Simulation summary

Within HSE06 hybrid DFT, β-PbO (No. 57) is found to have a computed minimum direct band gap of 3.11 eV. As measured, PbO (P4/nmm) has a smallest direct gap of 2.84 eV (300 K, optical absorption).
Within r2SCAN meta-GGA, Cu8In4Al4PTe15 (No. 1) is found to have a B_0 of 53 GPa.
Within r2SCAN meta-GGA, Ag5Al4 (No. 2) is found to have a ΔE_f of -0.03 eV atom⁻¹.
Hg2ZnS3 (No. 9) was studied in r²SCAN+rVV10, where its atomic volume equals 23.2 Å^3/atom.
Fe3Pt4Cu (No. 123) was studied in r2SCAN meta-GGA, where its crystallographic density D_x equals 15.18 g/cc, its signed distance to the hull of all other phases (positive above) equals 14 meV/atom, its cohesive energy of the solid equals 5.40 eV atom⁻¹ and its density of states at the Fermi level equals 0.51 per eV per atom.
the LaPdBi2 (1 1 3) surface (No. 129) was studied in r²SCAN+rVV10, where its WF equals 3.90 eV.
Within RPBE, the (0001) surface of MgMn6Sn6 (P6/mmm) (remark: on the first side of (0001), next to Mn) is found to have a dissociative adsorption barrier of gas-phase H2O (RPBE) of 0.85 eV, a RPBE energy of the H2O dissociation transition state relative to the gas-phase molecule and clean surface of 0.846 eV and an E_ads(dissociated H2O, adjacent fragments, RPBE) of -0.84 eV.
A Si interstitial (Si_i) in EuNiIn5 (No. 123) was studied in r2SCAN meta-GGA (remark: with the framework broken), where its interstitial silicon binding energy equals -0.85 eV.
Interstitial C in Zn3TeSe2 (Cc) was studied in the study of a defect in HSE06 (with r²SCAN+rVV10's lattice and size correction), where its E_C − E_D (HSE06) equals 1.61 eV, its HSE06 acceptor ionisation energy of the defect, measured from the top of the valence band equals 1.66 eV and its min(E_T − E_V, E_C − E_T) for the deepest defect level in HSE06 equals 0.66 eV.
Within r2SCAN meta-GGA, Zr5MnSb2 (No. 140) is found to have a ΔE_f of -0.60 eV atom⁻¹.
Within r2SCAN meta-GGA, RhPd (No. 166) is found to have a magnetization M of 0.00 μB per atom.
the Pd2SnSb (10-10) surface (No. 187) was studied in RPBE (remark: on the Sn side of (10−10), next to Sn), where its DFT-RPBE O2 dissociation barrier relative to the adsorbed molecule equals 0.566 eV and its RPBE energy of the O2 dissociation transition state relative to the gas-phase molecule and clean surface equals -0.07 eV.
Li3La3In8 (No. 71) was studied in r²SCAN+rVV10, where its ΔE_f equals -0.55 eV atom⁻¹.
2H-CuAlO2 (P63/mmc) was studied in HSE06 hybrid DFT, where its atomic volume equals 10.0 Å^3/atom. Experiment gives it a volume of 9.99 Å³/atom (diffraction).
La11YIn20O48 (No. 22) was studied in HSE06 hybrid DFT, where its computed minimum direct band gap equals 3.67 eV, its computed E_gap with SO coupling equals 3.67 eV, its crystallographic density D_x equals 6.58 g/cc and its signed distance to the hull of all other phases (positive above) equals 35 meV/atom.
Sr3CdS4 (No. 215) was studied in r2SCAN meta-GGA, where its atomic volume equals 33.7 Å^3/atom.
Within r2SCAN meta-GGA, CrMo17N36 (No. 160) is found to have a G of 218 GPa and a Young's modulus (Y) of 540 GPa.
Within r²SCAN with the RPA's correction, FeAl (No. 123) is found to have a RPA-corrected average energy of a set of vacancies of 1.26 eV.
Within r²SCAN+rVV10, a neutral vacancy on the Zn sublattice (V_Zn) in CuZn2GaTe4 (No. 121) is found to have a change in net magnetic moment per vacancy of 0.00 μB.
Y3Si2 (No. 127) was studied in r2SCAN meta-GGA, where its crystallographic density D_x equals 4.49 g/cc, its signed distance to the hull of all other phases (positive above) equals 29 meV/atom, its cohesive energy of the solid equals 5.12 eV atom⁻¹ and its density of states at the Fermi level equals 0.50 per eV per atom.
the Ti3Zn2N (2 2 1) surface (No. 213) was studied in r2SCAN meta-GGA (remark: on the TiZnN side of (221), next to Ti), where its dissociation barrier of adsorbed H2 (r2SCAN) equals 0.09 eV, its r2SCAN energy of H2 fragments coadsorbed on neighboring sites equals -2.11 eV and its E_TS(H2 dissociation, r²SCAN) equals -0.27 eV.
Within HSE06 hybrid DFT, Nd2O2(O2) (No. 12) is found to have a low-frequency dielectric constant of 13.1.
ZnMn2F6 (No. 136) was studied in r²SCAN+U, where its maximum local magnetic moment equals 4.26 μB, its saturation magnetization equals 0.00 T and its energy advantage of parallel spin alignment over the best alternative arrangement equals -8 meV per magnetic atom.
Within r²SCAN+rVV10, Ti6Ge5 (Ibam) is found to have a crystallographic density D_x of 6.24 g/cc, a signed distance to the hull of all other phases (positive above) of 13 meV/atom, a cohesive energy of the solid of 5.27 eV atom⁻¹ and a density of states at the Fermi level of 0.85 per eV per atom.